Computed values

1. Mg$_{5}$S$_{4}$Se (I4/mmm, no. 139): r2SCAN meta-GGA C13 42.86 GPa, C33 146.3 GPa, C44 57.77 GPa, ν$_{VRH}$ 0.211, polycrystalline P-wave velocity 7.077 km s⁻¹, polycrystalline shear wave velocity 4.280 km s⁻¹
2. Si$_{3}$C (C2/m, no. 12), +0.75% biaxial strain in the (001) plane: PET-OMat-S (machine-learned potential) lowest zone-centre optic mode frequency (negative when imaginary) 96.06 cm-1
3. HfVCN (Pmn21): DFT (PBEsol) electronic density of states near the Fermi level (within about 0.2 eV) 0.338 states/eV per atom, arithmetic mean of the Voigt and Reuss shear moduli 105.5 GPa, Hill-averaged Young's modulus 277.3 GPa, ν$_{VRH}$ 0.314, polycrystalline P-wave velocity 6.251 km s⁻¹, polycrystalline shear wave velocity 3.256 km s⁻¹
4. Mg$_{4}$Cd$_{2}$Te$_{5}$Se (P1, no. 1): r2SCAN meta-GGA average distance d$_{avg}$ from Se to the 4 nearest atoms 2.648 angstrom
5. Sc$_{2}$NO (R$\bar{3}$m, no. 166): MACE-MPA-0 (machine-learned potential) lowest zone-centre optic mode frequency (negative when imaginary) 196.1 cm-1
6. Ni-Pt-Al compound Ni$_{3}$PtAl$_{8}$ (Pm$\bar{3}$m, no. 221): DFT (PBEsol) electronic density of states near the Fermi level (within about 0.4 eV) 0.428 states/eV per atom, arithmetic mean of the Voigt and Reuss shear moduli 54.23 GPa, Hill-averaged Young's modulus 142.1 GPa, ΔE$_{mix}$ vs. Fm$\bar{3}$m PtAl$_{2}$ and Fm$\bar{3}$m NiAl$_{2}$ 4.134 meV/atom, ν$_{VRH}$ 0.310, polycrystalline P-wave velocity 6.125 km s⁻¹
7. Hf2Pt3Al (R-3m): r2SCAN+D3(BJ) calculated energy band gap 0.00 eV
8. Ca2CoO3 (Immm): HSE06 hybrid DFT maximum local spin moment 0.934 μ_B
9. Ga$_{5}$P$_{2}$Sb$_{3}$ (R3m, no. 160): r2SCAN meta-GGA lattice parameter along the a axis 4.150 angstrom, c 50.91 angstrom, mass density 5.090 g/cc, mean NN distance 2.477 angstrom
10. W-Pt compound WPt$_{5}$ (P$\bar{6}$2m, no. 189), at 3 GPa: r2SCAN meta-GGA lattice parameter along the a axis 4.799 angstrom, c 4.546 angstrom, mass density 21.23 g/cc, mean NN distance 2.745 angstrom, shortest Pt–neighbor distance in the first coordination shell 2.723 angstrom, d$_{max}$ from Pt to its first coordination shell 2.795 angstrom
11. Ti4Pt4SiGe3 (P-43m): r2SCAN meta-GGA bulk modulus B 171 GPa
12. barium gold germanide BaAuGe$_{2}$ (R$\bar{3}$m, no. 166): MGGAC electronic density of states near the Fermi level (within about 0.2 eV) 0.284 states/eV per atom, mean Fermi speed 6.954 10⁵ m/s
13. InPbTe (R-3m): HISS+SOC calculated energy band gap 0.00 eV
14. Fe-Co-Pd compound FeCo$_{4}$Pd (P3m1, no. 156): DFT (PBEsol) ΔE$_{f}$ 0.10 eV atom⁻¹
15. PbTiO3 (Imma): DFT (PBEsol) mass density 8.364 g/cc, mean NN distance 2.097 angstrom, lattice parameter along the a axis 5.540 angstrom, b-axis length 7.824 angstrom, c 5.553 angstrom, Pb-site bond length averaged over the 8 nearest neighbours 2.723 angstrom; vs experimental value: PbTiO3 (P4mm): density 7.9 g/cm³ (single crystal)
16. Sn5MgS4Te2 (P3m1), on the lattice of Cd5MgS4Te2: r2SCAN meta-GGA lowest zone-centre optic mode frequency (negative when imaginary) -29.87 cm-1
17. Lu2PdAg (P4/mmm): HSE06 hybrid DFT (remark: doubtful) electronic density of states near the Fermi level (within about 0.2 eV) 0.517 states/eV per atom, mean Fermi speed 7.245 10⁵ m/s
18. Mo-Cu-Al compound MoCu$_{4}$Al (Cmmm, no. 65): r2SCAN meta-GGA ΔE$_{f}$ 0.04 eV atom⁻¹
19. CS$_{14}$ (R$\bar{3}$m, no. 166), at 6 GPa: rVV10 calculated direct band gap 2.077 eV
20. ZrRh2Ga (Immm): r2SCAN meta-GGA lattice parameter along the a axis 4.224 angstrom, b-axis length 4.216 angstrom, mass density 9.814 g/cc, mean NN distance 2.734 angstrom, average distance d$_{avg}$ from Zr to the 12 nearest atoms 2.819 angstrom
21. Y2AlInO6 (Cm): DFT (PBEsol) (remark: doubtful) m$_{h}$* (harmonic average over directions) 2.425 m_e
22. Hf-Sn compound Hf$_{2}$Sn (I4/mcm, no. 140): r2SCAN meta-GGA ΔE$_{f}$ -0.34 eV atom⁻¹
23. CuIrGeS$_{4}$ (Imma, no. 74): optB88-vdW m$_{h}$* (harmonic average over directions) 0.563 m_e
24. Mg-Y-Au-Zn compound MgYAu$_{2}$Zn$_{2}$ (P$\bar{3}$m1, no. 164): r2SCAN meta-GGA electronic density of states near the Fermi level (within about 0.2 eV) 0.408 states/eV per atom
25. barium bismuth telluride BaBi$_{2}$Te$_{4}$ (R$\bar{3}$m, no. 166): rVV10 V/N 38.3 Å^3/atom
26. ZnO (P3m1): Tersoff (force field) V/N 11.8 Å^3/atom; vs experimental value: ZnO (P63mc): volume 11.90 Å³/atom (293 K, diffraction)
27. orthorhombic OsB$_{2}$: rMS-RPBEl electronic density of states near the Fermi level (within about 0.2 eV) 0.198 states/eV per atom
28. Ca$_{2}$GeSiN$_{4}$ (I$\bar{4}$, no. 82): optB88-vdW V/N 12.8 Å^3/atom
29. W$_{2}$SeO$_{5}$ (I4/mmm, no. 139): DFT (PBEsol) electronic density of states near the Fermi level (within about 0.4 eV) 0.410 states/eV per atom, arithmetic mean of the Voigt and Reuss shear moduli 88.61 GPa, Hill-averaged Young's modulus 231.6 GPa, maximum zone-centre phonon frequency ω$_{max}$ of the modelled cell 884.5 cm-1, ν$_{VRH}$ 0.307, polycrystalline P-wave velocity 6.740 km s⁻¹
30. BaMg$_{2}$AsBi (P3m1, no. 156): r2SCAN meta-GGA mass density 5.121 g/cc, mean NN distance 2.897 angstrom, lattice parameter along the a axis 4.680 angstrom, c 8.032 angstrom, Ba-site bond length averaged over the 12 nearest neighbours 3.771 angstrom
31. LaScN2 (P3m1): optB88-vdW (remark: doubtful: it includes the strain energy of another functional's geometry) ΔE$_{f}$ -1.70 eV atom⁻¹
32. zinc sulfide ZnS (P4$_{2}$/mnm, no. 136): r2SCAN meta-GGA lowest zone-centre optic mode frequency (negative when imaginary) 30.31 cm-1, one-third of the trace of the high-frequency dielectric tensor 5.163, mean phonon thermal conductivity κ$_{ph}$ at a temperature of 300 K 16.73 W m⁻¹ K⁻¹, 300 K lattice thermal conductivity (LTC) transverse to the c axis 14.81 W m⁻¹ K⁻¹, orientation-averaged phonon thermal conductivity at 300 K for isotopically pure material 17.61 W m⁻¹ K⁻¹, directionally averaged long-wavelength refractive index 2.272; vs experimental value: ZnS (phase not stated): electronic permittivity 5.1, thermal conductivity 27 W/(m K) (polycrystal, CVD, multispectral grade); ZnS (wurtzite, P63mc): thermal conductivity 27 W/(m K) (in the basal plane); ZnS (zincblende, F-43m): refractive index 2.25 (at 10600 nm)